DFT results

| compound | symmetry | system | method | remark | electron effective mass [electron masses] | measured |
|---|---|---|---|---|---|---|
| GeBi2Sb2Te7 | P3m1 | - | rev-vdW-DF2 | doubtful: the gap is so narrow that the bands may be inverted | 0.11 | - |
| 4H-ZnS | P6<sub>3</sub>mc, #186 | +0.8% isotropic strain within the (10-10) plane | DFT-PBEsol | - | 0.17 | unstrained ZnS (F-43m): electron mass = 0.2 m_e (infrared cyclotron resonance in pulsed fields) |
| CdSn3O4 | P4mm | on the lattice of MgSn3O4 | DFT (LDA) | doubtful: the gap is so narrow that the bands may be inverted | 0.83 | - |
| monoclinic magnesium cadmium mercury telluride Mg<sub>2</sub>CdHgTe<sub>4</sub> | Cm, #8 | - | revPBE+D3(BJ) | - | 0.12 | - |
| ScSbSe2Te | R3m | - | PBE+D3(BJ) | doubtful: the gap is so narrow that the bands may be inverted | 0.77 | - |
| monoclinic GeSn<sub>2</sub>N<sub>4</sub> | P2<sub>1</sub>/m, #11 | shear strain of +3.6% between the [100] and [010] directions | AM05 | - | 0.14 | - |
| Cd5PbS5Se | P3m1 | at 0.5 GPa | DFT (r2SCAN) | - | 0.26 | - |
| tungsten sulfide WS<sub>2</sub> | - | two-dimensional (2D) nanosheet | DFT (LDA) | doubtful | 0.31 | - |